* Be2ZnF6 (space group C222): HSE06@PBE calculated bandgap 8.4 eV
* zinc-blende boron antimonide: hybrid DFT (HSE06) calculated bandgap 1.3 eV
* cadmium metaarsenate (space group P-31m), (0001)-plane biaxial strain: -1.5%: HSE06@PBE calculated bandgap 4.2 eV
* o-hafnium oxide (space group Pca21), under uniaxial strain of -2.4% in the [010] direction, other dimensions fixed: vdW-DF calculated bandgap 4.4 eV; vs expt.: unstrained HfO2 (phase not stated): band gap 5.8 eV (approximate value)
* Cr2VWMn4 (space group R-3m), (0001)-plane biaxial strain: +0.75%: DFT-PBEsol calculated bandgap 0.0 eV
* potassium arsenite (space group Pbcm), (100)-plane biaxial strain: -1%: PBE0@PBE calculated bandgap 5.7 eV
* Tl2As2SnS6 (space group P-3), under uniaxial strain of +1.5% in the [0001] direction: DFT-PBEsol calculated bandgap 1.0 eV; vs expt.: unstrained Tl2As2SnS6 (P-3): band gap 1.68 eV (powder, diffuse reflectance)
* KNi2Se2 (space group I4/mmm), (001)-plane biaxial strain: -2%: DFT-PBEsol calculated bandgap 0.0 eV; vs expt.: unstrained KNi2Se2 (I4/mmm): band gap 0 eV (metallic, no gap)
* Pd2FeNiO4 (space group C2/m): hybrid DFT (HSE06) calculated bandgap 0.0 eV
* HfTiB2 (space group P21/m), (001)-plane biaxial strain: -0.5%: DFT-PBEsol calculated bandgap 0.0 eV
* PdSn (space group Pnma), +2% equibiaxial strain in (100), other strain components zero: DFT-PBEsol calculated bandgap 0.0 eV; vs expt.: unstrained PdSn (B31, Pnma): band gap 0 eV (a metal, no gap)
* cadmium hafnate (space group R3c): DFT (r2SCAN) calculated bandgap 3.1 eV
* W6Mo (space group Fmmm), (010)-plane biaxial strain: +2%: DFT (r2SCAN) calculated bandgap 0.0 eV
* trigonal tellurium (space group P3121): LDA (VWN) calculated bandgap 0.0 eV; vs expt.: band gap 0.33 eV (hexagonal)
* Ca3Zn4As4 (space group Immm): DFT-PBEsol calculated bandgap 0.0 eV
* wurtzite indium arsenide: r²SCAN+D3(BJ) calculated bandgap 0.0 eV; vs expt.: InAs (wurtzite, P63mc): band gap 0.44 eV (nanostructure, 300 K, polarized photocurrent spectroscopy)
* CdSn2O5 (space group Cmcm), (001)-plane biaxial strain: -3%: PBE0 calculated bandgap 2.8 eV
* GaScN2 (space group Cm), on the lattice of GaAlN2: DFT (r2SCAN) calculated bandgap 3.4 eV
* GeSi2N4 (space group Pm), 10 GPa: HSE06@PBE calculated bandgap 5.6 eV
* PbSbAsO6 (space group P-31c), +2.4% equibiaxial strain in (0001), other strain components zero: HSE06@PBE calculated bandgap 2.9 eV
* ScBi2FeO6 (space group R3), +2% biaxial strain in the (0001) plane: PBE0 calculated bandgap 4.1 eV
* Sc3In2AlN6 (space group C2/m): DFT-PBEsol calculated bandgap 1.1 eV
* hexagonal lanthanum oxide (space group P-3m1), sheared by +6.75% between the [1-100] and [11-20] axes: PBE0@PBE (remark: doubtful) calculated bandgap 6.3 eV; vs expt.: unstrained La2O3 (hexagonal, P-3m1): band gap 5.8 eV
* Y2MnFeO6 (space group P-6m2), 16 GPa: DFT-PBEsol (remark: not the ground state) calculated bandgap 0.0 eV